monoclinic Hf$_{2}$ZrS$_{6}$ [C2/m, no. 12], 2D form, number of layers: 1 / DFT-PBE / calculated minimum direct energy gap: 1.284 eV
thortveitite-type indium pyrosilicate, (1 1 0) slab, slab thickness = 10.3 Å / DFT (LDA) / calculated minimum direct energy gap: 2.654 eV
SrH2 [Fm-3m], (111) surface, 10.2 Å film / DFT-PBEsol / calculated minimum direct energy gap: 2.782 eV
monoclinic ordered InSe$_{0.75}$S$_{0.25}$ [C2/m, no. 12] / r2SCAN+D4 / calculated minimum direct energy gap: 0.974 eV
trigonal Cd$_{3}$S$_{2}$Se [P3m1, no. 156] / hybrid DFT (HSE06) / calculated minimum direct energy gap: 1.649 eV
monoclinic ordered HfS$_{0.5}$Se$_{1.5}$ [Pm, no. 6] / HSE06@PBE / calculated minimum direct energy gap: 1.544 eV; vs lab value: HfS0.5Se1.5 (alloy, P-3m1): band gap 1.35 eV (300 K, optical absorption edge)
rock salt lithium chloride [Fm-3m, no. 225], (1 1 0) slab, slab thickness = 14.3 Å / HSE06@PBE / calculated minimum direct energy gap: 6.396 eV; vs lab value: bulk LiCl (NaCl structure, Fm-3m): band gap 9.4 eV
orthorhombic PbSnO$_{2}$ [Pmma, no. 51], 2D form, N = 2 layers / HSE06@PBE / calculated minimum direct energy gap: 1.998 eV
BaAgO$_{2}$, thin film exposing the (001) face, ≈9-Å-thick layer, indices in the ordered crystal's lattice basis / DFT (r2SCAN) / calculated minimum direct energy gap: 1.015 eV
Li9Bi2Sb [Immm], (001) surface, 21.0 Å film / HSE06@PBE / calculated minimum direct energy gap: 1.151 eV
rhombohedral RbAsF$_{6}$ (rubidium hexafluoroarsenate(V)) [R-3, no. 148], (11-20) slab, slab thickness = 7.6 Å / HSE06@PBE / calculated minimum direct energy gap: 8.231 eV
monoclinic ordered Sc$_{0.5}$Al$_{0.5}$N [Cm, no. 8], (0 1 0) slab, slab thickness = 5.1 Å / DFT-PBEsol / calculated minimum direct energy gap: 2.106 eV
orthorhombic SnGeSeTe [Pmc2$_{1}$, no. 26], 2D form, N = 3 layers / HSE06@PBE / calculated minimum direct energy gap: 1.226 eV
monoclinic Na$_{2}$PS$_{3}$ [C2/m, no. 12] / HSE06@PBE / calculated minimum direct energy gap: 4.175 eV
trigonal AlBN$_{2}$ [P3m1, no. 156] / hybrid DFT (HSE06) / calculated minimum direct energy gap: 6.504 eV
RuTeSe [Pmn21], (010) surface, 18.5 Å film / r2SCAN+rVV10 / calculated minimum direct energy gap: 0.457 eV